| crystal | symmetry | case | theory | remark | result | lab value |
|---|---|---|---|---|---|---|
| tetragonal Ge<sub>4</sub>MnNi<sub>3</sub>Y<sub>2</sub> | P-4m2 | - | v2-sregTM | doubtful | spin polarisation near the Fermi level 7.75 % | - |
| Ge6SSe3Te2 | P3m1 | - | r²SCAN | - | computed band gap 0.55 eV | - |
| trigonal CaNa<sub>2</sub>Se<sub>2</sub> | P-3m1 | fixed CaAg<sub>2</sub>Se<sub>2</sub> cell | HSE | - | computed band gap 3.78 eV | - |
| monoclinic MnN<sub>2</sub>O<sub>8</sub>Sr<sub>2</sub> | C2/m | - | optPBE-vdW | doubtful: it includes the strain energy of another functional's geometry | energy of formation -1.34 eV/atom | - |
| LiAlS2 | I-42d | - | vdW-DF3-opt1 | - | volume 19.5 Å³/atom | - |
| AlBSb2 | R3m | - | GGA-PBEsol | - | density of states within about 0.2 eV of the Fermi level 0.059 states/eV per atom | - |
| tetragonal Ni<sub>4</sub>Rh | I4/mmm | - | r²SCAN | - | energy of formation 0.03 eV/atom | - |
| rhombohedral As<sub>3</sub>H<sub>4</sub>MnNS<sub>6</sub> | R3 | under biaxial strain of +0.75% in the (0001) plane | GGA-PBEsol | - | volume 17.0 Å³/atom | unstrained As3H4MnNS6 (R3): volume 17.63 Å³/atom (93 K, diffraction) |